We ran DFT (r2SCAN) on Y2GaSbO7 (Imma) and found that its atomic volume is 12.0 Å^3/atom. We ran hybrid DFT (HSE06) on CoIrCl6 (F222) and found that its calculated electronic band gap is 2.54 eV. We ran DFT (r2SCAN) on ScNiSn (F-43m) and found that its net magnetization is 0.00 μ_B/atom. We ran DFT (r2SCAN) on delafossite copper aluminum oxide (#166) and found that its atomic volume is 9.9 Å^3/atom. In the lab, it shows a volume of 10.04 Å³/atom (diffraction). When Pd/Pd(100) (ε = +2%, T = 540 K, F = 100 ML/s) is calculated with PBE barriers and bonds in kinetic Monte Carlo, the log10 of the number of islands per cm² is 12.97 and the proportion of seed left uncovered after 1 monolayers is 10.1 %. When 650 °C-grown InSe + 20% GaSe alloy (anion share 0.72, Cd dopant at 10^17.6 atoms/cm³) is calculated with VASP (PBEsol with hybrid band edges) (remark: an upper limit), the log₁₀ of the valence-band hole concentration in cm⁻³ is 0.0000. We ran HSE06+D3 on zincblende aluminum phosphide and found that its atomic volume is 19.9 Å^3/atom. We ran our DFT code (r²SCAN) on 4H-SiC, doped with 10^18.3 cm⁻³ Ga, grown at 1800 °C with anion share 1 and found that its log₁₀ of the valence-band hole concentration in cm⁻³ is 17.50, its acceptor transition level relative to the VBM is 0.183 eV and its log10 of the compensating charge concentration in cm⁻³ is 12.09. When Cu<sub>2</sub>LaSrO<sub>6</sub> (#155) is calculated with a learned potential, on a structure that the potential relaxed and DFT didn't, the mean atomic volume of the structure optimised with a machine-learned potential and not with DFT is 11.13 Å^3/atom, the energy of formation ΔE<sub>f</sub> from a machine-learned interatomic potential at the geometry optimized with that potential rather than DFT is -1.870 eV atom⁻¹ and the machine-learned force field energy above the hull of competing phases (MLFF-optimised geometry, not optimised by DFT) is 98 meV/atom. When the (001) facet of barium metatantalate (BaTa<sub>2</sub>O<sub>6</sub>) (#123) (same orientation, cut at a different position) is calculated with r²SCAN+rVV10 (remark: may be polar), the E<sub>surf</sub> is 1.38 J/m^2. When BaBi3 (Pm-3m) is calculated with r²SCAN+rVV10, the volumetric mass density is 9.52 g cm⁻³, the E<sub>hull</sub> (compound itself excluded from the hull) is 47 meV/atom, the cohesive energy E<sub>c</sub> is 3.03 eV atom⁻¹ and the N(E<sub>F</sub>) is 0.51 per eV per atom. We ran r²SCAN+rVV10 on BeNa<sub>2</sub>H<sub>4</sub> (#11) and found that its atomic volume is 11.4 Å^3/atom. We ran DFT (r2SCAN) on BaLuPt2 (Pmmn) and found that its E<sub>f</sub> is -1.05 eV atom⁻¹. We ran DFT (r2SCAN) on RhMnSr<sub>2</sub>Si<sub>2</sub> (#115) and found that its E<sub>f</sub> is -0.59 eV atom⁻¹. When ThTlSbO<sub>6</sub> (#149) is calculated with r²SCAN+rVV10, the net magnetization is 0.00 μ_B/atom. When Cd<sub>3</sub>S<sub>2</sub>F<sub>2</sub> (#137) is calculated with hybrid DFT (HSE06), the calculated electronic band gap is 2.20 eV. When WS<sub>2</sub> doped to 10^20.6 cm⁻³ with niobium, grown at 1000 °C in 10^−3.5 bar of hydrogen with the anion chemical potential a fraction 0.75 of the way from the anion-poor to the anion-rich limit, and subsequently annealed at 425 °C is calculated with our DFT code (r²SCAN) (remark: hydrogen from H2 or its compound with the anion, whichever gives it the lower chemical potential), the log₁₀ of the valence-band hole concentration in cm⁻³ is 20.60 and the supersaturation Δμ is -0.130 eV. We ran DFT-PBE on fcc lead and found that its atomic volume is 32.0 Å^3/atom. When it is measured, the volume is 30.33 Å³/atom (diffraction). When W<sub>3</sub>Ta<sub>5</sub>ZrLa (#129) (spin-paired calculation) is calculated with DFT (r2SCAN), the volumetric mass density is 14.35 g cm⁻³, the cohesive energy E<sub>c</sub> is 7.35 eV atom⁻¹ and the N(E<sub>F</sub>) is 0.937 per eV per atom. We ran DFT (r2SCAN) on Ga<sub>2</sub>NiCe (#63) and found that its atomic volume is 18.6 Å^3/atom. We ran VASP (PBEsol) on the compound HfOs (B<sub>2</sub>) with osmium richness equal to 1 and found that its average surface energy is 2.80 J/m^2, its spread of the work function Φ is 618 meV and its average surface stress τ<sub>avg</sub> is 3.08 N/m. When TmNdSiO<sub>5</sub> (#14) is calculated with DFT (r2SCAN), the E<sub>f</sub> is -3.64 eV atom⁻¹. We ran r²SCAN+rVV10 on the (001) facet of PdSr<sub>2</sub>O<sub>3</sub> (#71) and found that its ionization energy is 3.01 eV. When CuZrGe<sub>2</sub> (#129) is calculated with DFT (r2SCAN), the E<sub>f</sub> is -0.51 eV atom⁻¹.